First-principles data

Calculations on neutral interstitial Se in Pb₈Se₃Te₅ (space group P2/m) (supercell size: 32 atoms, reference: pure elements) with PBEsol yield a formation enthalpy of 1.6 eV. With r²SCAN, we obtain for Mo substituting for W (3-fold site) in HfWN₂ (space group P-6) (with 11.1% molybdenum) an average DOS within approximately ±0.4 eV of the Fermi level of 0.146 states/eV per atom. Calculations on Pt₃Cu₂Al₂ (space group R3m) with r²SCAN yield a lattice parameter along the a axis of 2.806 Å and a c of 43.55 Å. With r²SCAN, we obtain for a (010)-oriented Mg₃Au₂Zn₄ surface (space group C2/m) (8.5-Å-thick slab) an electron work function of 4.1 eV. With r²SCAN, we obtain for a (010)-oriented TiCoAs surface (space group Pnma) (7.3-Å-thick slab) an average DOS within approximately ±0.2 eV of the Fermi level of 0.812 states/eV per atom. Calculations on a neutral He interstitial in LaSnBi2 (space group P4/mmm) (32-atom cell) with r2SCAN+SOC yield an average DOS within approximately ±0.4 eV of the Fermi level of 0.590 states/eV per atom. Calculations on a neutral Ru vacancy (site 2 of 2) in Ti₅Ru₄Ga (space group P4/mmm) (supercell size: 40 atoms, reference: pure elements) with r2SCAN-L (remark: doubtful: it includes the strain energy of another functional's geometry) yield a formation enthalpy of 2.2 eV. With HSE06, we obtain for Sb substituting for Sn in La₂Pt₃Sn (space group P6₃/mmc) (1 out of 6) an average DOS within approximately ±0.4 eV of the Fermi level of 0.518 states/eV per atom. Calculations on a (11-20)-oriented Nb₃VGa₂C₂ surface (space group P3m1) (7.7-Å-thick slab) with PBEsol yield an average DOS within approximately ±0.2 eV of the Fermi level of 0.704 states/eV per atom. With SG4, we obtain for a (110)-oriented Y₃Au₂Ga surface (space group P4/mmm) (10.0-Å-thick slab) an average DOS within approximately ±0.2 eV of the Fermi level of 0.721 states/eV per atom. Calculations on Mg₃DyY₂ZnSi₂ (space group Amm2) with PBEsol yield a D_calc of 4.682 g/cc, an average nearest-neighbor distance ⟨d_NN⟩ of 2.832 Å, a lattice parameter along the a axis of 4.322 Å, a cell parameter along the b axis of 12.33 Å, a c of 7.119 Å and an average distance from Y to its 15 nearest neighbors of 3.323 Å. With BEEF-vdW, we obtain for a neutral Ni vacancy (next to 2 Ge and 10 Ni) in Ni8Ge (space group I4/mmm) (27-atom cell) (remark: doubtful: the average over energy may be far from the value at the Fermi level itself, and can even change the other way) a spin polarisation in the vicinity of the Fermi level of -35.07 %. With r2SCAN+rVV10, we obtain for a (11-20)-oriented CsInVCl₆ surface (space group P312) (9.8-Å-thick slab) (remark: not the ground state; doubtful: the cell's symmetry or starting geometry may have kept it from a lower structure) a magnetic moment of 0.3 μ_B/atom. Calculations on Al substituting for Ge in Cu₂FeGeSe₄ (space group Fmm2) (1 out of 4) with PBEsol+DMFT yield a largest lasting magnetic moment of any d shell in the paramagnetic regime of 3.106 Bohr magnetons and a largest equal-time local magnetic moment of any d shell of 3.206 Bohr magnetons. With PBEsol, we obtain for a neutral Ba vacancy in BaSr (space group P6₃/mmc) (36-site supercell) an average DOS within approximately ±0.4 eV of the Fermi level of 1.528 states/eV per atom. With LDA, we obtain for a (100)-oriented Pt₄Cu₅Ge surface (space group P-1) (8.5-Å-thick slab) an electron work function of 5.0 eV. With HSE06@PBE, we obtain for delta-gallium(II) selenide (space group P6₃mc) a calculated band gap of 1.7 eV. Experiment gives GaSe (P63mc) a band gap of 3.5 eV (film, 1 layer, 77 K, scanning tunnelling spectroscopy). Calculations on vanadium substituting for Mn in hexagonal MnCoGe (1 out of 12) with PBEsol (remark: doubtful) yield a substitutional energy of -0.4 eV. With PBEsol, we obtain for a neutral Hg vacancy (site 1 of 3) in MgHg₃ZnTe₅ (space group Cm) (supercell size: 30 atoms, reference: pure elements) a formation enthalpy of 1.5 eV. Calculations on the (001) surface of Ti2BN (space group Cmcm) (7.5 Å film) with r²SCAN yield an electron work function of 3.4 eV. Calculations on the (11-20) surface of Nb2CN (space group P3m1) (6.2 Å film) with HSE06 (remark: doubtful: it includes the strain energy of another functional's geometry) yield a surface energy per unit area of 2.7 J m⁻². With HSE06, we obtain for the (001) surface of Fe5Co6Al (space group Immm) (11.9 Å film) an average DOS within approximately ±0.2 eV of the Fermi level of 0.136 states/eV per atom, a spin polarisation in the vicinity of the Fermi level of 97.47 % and a largest on-site spin moment of 3.341 Bohr magnetons. Calculations on a (110)-oriented Pd₂AgGa surface (space group P4/mmm) (8.2-Å-thick slab) with r²SCAN yield a surface energy per unit area of 1.2 J m⁻². Calculations on Pt substituting for Cu (site 2 of 2) in Cu2ZnGeTe4 (space group I-4) (1 in 8) with HSE06 (remark: doubtful: it includes the strain energy of another functional's geometry) yield a substitutional energy of 0.8 eV. Calculations on neutral interstitial Ga in AgHg₂GaSe₄ (space group I-42m) (supercell size: 32 atoms, reference: pure elements) with WC (remark: doubtful: it includes the strain energy of another functional's geometry) yield a formation enthalpy of 1.2 eV. With LDA, we obtain for a (001)-oriented La₂Ni₃Si₂ surface (space group C2/m) (11.9-Å-thick slab) (remark: doubtful: it includes the strain energy of another functional's geometry) a surface energy per unit area of 1.7 J m⁻². Calculations on a (11-20)-oriented ZrCo₂P₂ surface (space group P-3m1) (5.4-Å-thick slab) with r²SCAN yield an average nearest-neighbor distance ⟨d_NN⟩ of 2.219 Å, a slab thickness d between the centres of the outermost atoms of 3.759 Å and a closest atom–atom distance of 2.091 Å. With MACE-MPA-0 (machine-learned potential), we obtain for Se substituting for P (next to 2 Al and 2 Ga) in GaAl₃P₂Sb₂ (space group Cm) (1 out of 12) a substitutional energy of 0.0 eV. Calculations on a neutral Y vacancy in YNiSi (space group I4₁md) (supercell size: 30 atoms, reference: pure elements) with BEEF-vdW (remark: doubtful: it includes the strain energy of another functional's geometry) yield a formation enthalpy of 4.4 eV. Calculations on a neutral O vacancy in GdSnO (space group P4/nmm) (24-site supercell) with PBEsol (remark: doubtful) yield an average DOS within approximately ±0.4 eV of the Fermi level of 0.598 states/eV per atom and a total spin moment m_s of the cell of 56.8 Bohr magnetons. Calculations on a neutral Ag vacancy (site 2 of 4) in Ag₅Cu₃ (space group Cm) (supercell of 32 atoms, under copper-rich conditions) with HSE06 (remark: doubtful: it includes the strain energy of another functional's geometry) yield a formation enthalpy of 0.9 eV. Calculations on Zn substituting for Au in La₃AuGa₃Ge₂ (space group P31m) (1 out of 6) with HISS (remark: doubtful: the cells may differ in a second way, such as a distortion that only some of them made, so their differences needn't come from the stated change) yield an average DOS within approximately ±0.4 eV of the Fermi level of 0.332 states/eV per atom.